DFT results

Experimentally, C8H32B6CrO2 (P21/c) has a = 9.224, b = 8.725 Å (single crystal, 193 K, single-crystal X-ray diffraction, on the paper's own axes).
Q: What does r²SCAN+rVV10 give for C<sub>8</sub>H<sub>32</sub>B<sub>6</sub>CrO<sub>2</sub> (P2<sub>1</sub>/c) (P = 6 GPa) (remark: not the ground state)?
A: The cell length a is 8.395 Å, the unit-cell parameter b is 7.766 Å, the length of lattice vector c is 11.66 Å, the mean NN distance is 1.172 Å, the longest center-to-vertex distance in the Cr coordination polyhedron is 1.942 Å and the volumetric change is -19.08 %.

Task: estimate the GGA-PBEsol result for Rh<sub>6</sub>IrPt intermetallic (P4/mmm).
Answer: DOS within ~0.2 eV of E<sub>F</sub> 1.245 states/eV per atom

Q: What does LDA give for B<sub>5</sub>AlN<sub>4</sub>P<sub>2</sub> (R3) (biaxial ε<sub>∥</sub> = -1%, (0001) plane)?
A: The conduction-band effective mass is 0.72 m_e.

Q: What does r²SCAN give for the indium cadmium antimonide InCdSb (R3m)?
A: The density ρ is 6.830 g/cm3, the mean NN distance is 3.012 Å, the cell length a is 4.498 Å, the length of lattice vector c is 29.06 Å and the avg. NN distance at the Cd site (6 neighbors) is 3.062 Å.

Q: What does SevenNet-l3i5 (machine-learned potential) give for Zr4FeAl2O (P-3m1)?
A: The volume is 17.7 Å³/atom.

Q: What does LAK give for Ag<sub>5</sub>Li<sub>3</sub> intermetallic (P4/mmm)?
A: The DOS within ~0.2 eV of E<sub>F</sub> is 0.321 states/eV per atom.

Q: What does HSE give for Ti<sub>4</sub>CoCu<sub>8</sub>Al<sub>3</sub> intermetallic (P4/mmm)?
A: The computed bandgap is 0.00 eV.

Experimentally, FePd3 (AuCu3 type, Pm-3m) has an ordered moment of 2.73 μB (for Fe, literature value, atomic order possibly incomplete).
Task: estimate the vdW-DF-cx result for L12 FePd<sub>3</sub> (Pm-3m) (moments aligned ferromagnetically).
Answer: DOS within ~0.4 eV of E<sub>F</sub> 1.014 states/eV per atom, spin polarization ratio near the Fermi energy -51.27 % and largest local magnetic moment (spin contribution) 3.338 Bohr magnetons

In experiments on unstrained Cs2PoI6 (Fm-3m), the volume is 45.52 Å³/atom (diffraction).
Task: estimate the r²SCAN+D3(BJ) result for Cs<sub>2</sub>PoI<sub>6</sub> (Fm-3m) (biaxial ε<sub>∥</sub> = +1.5%, (110) plane).
Answer: volume 47.1 Å³/atom

Task: estimate the r²SCAN result for gamma′-TaCo<sub>3</sub> (+3% uniaxial deformation along [111], cell otherwise fixed).
Answer: DOS within ~0.2 eV of E<sub>F</sub> 0.755 states/eV per atom, average Fermi velocity 2.802 10⁵ m/s and applied uniaxial stress (σ > 0 for tension) 14.11 GPa

Task: estimate the r²SCAN result for LaAu<sub>4</sub>Al<sub>3</sub> intermetallic (P4/mmm) (keeping the LaAu<sub>4</sub>Ga<sub>3</sub> lattice).
Answer: mean NN distance 2.682 Å and mean distance between the Al site and its first-shell neighbors 2.617 Å

Task: estimate the GGA-PBEsol result for the barium titanium tin oxide Ba<sub>2</sub>TiSnO<sub>6</sub> (P4/mmm) (under +5.4% shear between [001] and [110]).
Answer: hole effective mass (harmonic mean over directions) 1.107 m_e, strain energy 13.23 meV per atom and shearing stress 5.908 GPa

Q: What does r²SCAN give for the potassium gold cadmium telluride KAuCdTe<sub>2</sub> (P2/c)?
A: The v<sub>t</sub> (polycrystal) is 0.958 km s⁻¹ and the Debye temperature from elastic constants is 98.19 K.

Measurements on RhGe (Pnma) find a volume of 15.01 Å³/atom (diffraction).
Q: What does r²SCAN give for B20 RhGe?
A: The volume is 14.8 Å³/atom.

Q: What does MN12-SX give for TaMo<sub>2</sub> intermetallic (Fd-3m)?
A: The DOS within ~0.2 eV of E<sub>F</sub> is 0.660 states/eV per atom.

Q: What does GGA-PBEsol give for Co4In3Ge (P4/mmm) (at 10 GPa) (remark: doubtful)?
A: The net spin moment is 0.06 μB/atom.

Q: What does PET-OMat-S (machine-learned potential) give for Np<sub>2</sub>Rh<sub>2</sub>Zn intermetallic (P4/mbm)?
A: The E<sub>form</sub> is -0.25 eV per atom.

Q: What does GGA-PBEsol give for Al<sub>3</sub>Y<sub>3</sub>AgCuHg (P-6)?
A: The E<sub>form</sub> is -0.52 eV per atom.

Q: What does r²SCAN+SOC give for BaSrCrSnO<sub>6</sub> (F-43m)?
A: The net spin moment is 0.20 μB/atom.

Task: estimate the MACE-MPA-0 (machine-learned potential) result for HfAl<sub>3</sub>C<sub>3</sub>Si (R3m).
Answer: volume 12.4 Å³/atom

Q: What does SOGGA11-X give for the calcium hafnium sulfide Ca<sub>6</sub>HfS<sub>8</sub> (Fm-3m) (uniaxially strained by -3% along [111])?
A: The computed direct gap E<sub>g</sub>,dir is 4.943 eV.

Task: estimate the SCAN result for the lead cadmium zinc selenide PbCd<sub>2</sub>ZnSe<sub>4</sub> (P1).
Answer: conduction-band effective mass 0.37 m_e

Task: estimate the HSE result for TaTiMo<sub>5</sub>Pd intermetallic (Immm).
Answer: DOS within ~0.2 eV of E<sub>F</sub> 0.726 states/eV per atom

Q: What does SevenNet-0 (machine-learned potential) give for ScAgZn<sub>6</sub> intermetallic (P4/mmm) (remark: doubtful: it relaxed to a cell whose proportions differ from the given one's by over 8%)?
A: The bulk elastic modulus is 81 GPa.

Q: What does HSE06+D3(BJ) give for C<sub>3</sub>H<sub>5</sub>As<sub>3</sub>O<sub>8</sub> (Cmc2<sub>1</sub>)?
A: The computed bandgap is 3.85 eV.

Task: estimate the r²SCAN+rVV10 result for the zirconium iron silicide ZrFeSi (P4/nmm) (keeping the LuFeSi lattice).
Answer: DOS within ~0.2 eV of E<sub>F</sub> 0.389 states/eV per atom

Q: What does HSE12s give for the indium copper oxide In<sub>4</sub>CuO<sub>7</sub> (C2/m) (P = 8 GPa)?
A: The volume is 11.2 Å³/atom.

Task: estimate the MACE-MPA-0 (machine-learned potential) result for the indium gallium tantalum oxide InGaTa<sub>2</sub>O<sub>8</sub> (Cm).
Answer: volume 13.9 Å³/atom

Task: estimate the r²SCAN result for GaAl<sub>6</sub>NAs<sub>6</sub> (Cm).
Answer: avg. NN distance at the As site (4 neighbors) 2.439 Å

Q: What does PET-OMAD-S (machine-learned potential) give for Al4Cu2WNb (C2)?
A: The volume is 14.4 Å³/atom.

Q: What does r²SCAN+D3(BJ) give for the tin magnesium oxide Sn<sub>2</sub>MgO<sub>3</sub> (Pmn2<sub>1</sub>)?
A: The cell length a is 3.324 Å, the unit-cell parameter b is 4.714 Å, the length of lattice vector c is 14.14 Å, the density ρ is 4.642 g/cm3 and the mean NN distance is 1.989 Å.

Q: What does GGA-PBEsol give for Mn2Zn5Ga (Pbam)?
A: The volume is 13.1 Å³/atom.